Calculated properties

crystal; space group; functional; volume [Å³ per atom]; measured
lanthanum titanium trioxide; R-3c, rhombohedral; DFT (r2SCAN); 12.4; LaTiO3 (Pm-3m): volume = 12.05 Å³/atom (diffraction)
orthorhombic perovskite CaCrO3; -; DFT (r2SCAN); 10.4; -